Computed values

RbFeMo2O8 [P-3m1, no. 164]; AM05; spin moment of Fe 3.74 μB [expt.: RbFeMo2O8 (P-3): ordered moment = 3.9 μB (for Fe)]
Fe2Ge3 [P-4c2]; optB88-vdW; spin moment of Fe 0.00 μB
Fe2BP3O12 [P63/m, no. 176]; optB86b-vdW; spin moment of Fe 3.75 μB
spinel FeCr2S4; optB86b-vdW; spin moment of Fe 2.86 μB; spin moment of Cr 2.52 μB [expt.: ordered moment = 4.2 μB (powder, for Fe, neutron diffraction), ordered moment = 2.9 μB (for Cr, at 4.2 K, by neutron diffraction, on a powder)]
isoferroplatinum (FePt3); r2SCAN-L; spin moment of Fe 3.44 μB; spin moment of Pt 0.16 μB [expt.: ordered moment = 3.3 μB (for Fe)]
Fe2GeO4 [Fd-3m, no. 227]; GGA-PBE; spin moment of Fe 3.38 μB [expt.: ordered moment = 3 μB (for Fe, give or take 0.1, in a non-coplanar order with six propagation vectors, by neutron diffraction, on a single crystal)]
spinel ZnFe2O4 [Fd-3m]; revPBE+D3; spin moment of Fe 3.65 μB; spin moment of O 0.08 μB [expt.: ordered moment = 3 μB (single crystal, for Fe, 6 K, single-crystal neutron diffraction)]
Fe2SiO4 [Pnma]; revPBE; spin moment of Fe 3.36 μB [expt.: ordered moment = 4.4 μB (single crystal, for Fe, single-crystal neutron diffraction)]
CuFeSe2 [P-42m, no. 111]; BEEF-vdW; spin moment of Fe 2.98 μB
chalcopyrite AgFeSe2 [I-42d]; vdW-DF-cx; spin moment of Fe 3.00 μB
Bi3FeMo2O12 [C2/c]; r2SCAN+U; spin moment of Fe 3.85 μB
FeV2O4 [Fd-3m]; vdW-DF2; spin moment of Fe 3.16 μB; spin moment of V 1.53 μB [expt.: ordered moment = 0.85 μB (spinel, for V)]
KFeO2 [Pbca, no. 61]; B3LYP; spin moment of Fe 3.66 μB [expt.: ordered moment = 3.91 μB (for Fe)]
rhombohedral BiFeO3 [R3c, no. 161]; r2SCAN+U; spin moment of Fe 3.90 μB [expt.: ordered moment = 3.75 μB (R3c, for Fe)]
schafarzikite (FeSb2O4); HSE; spin moment of Fe 3.47 μB [expt.: ordered moment = 3.8 μB (for Fe, roughly, at 4.2 K, by neutron diffraction, on a powder)]
θ-Fe4Al13; GGA-PBEsol; spin moment of Fe 0.00 μB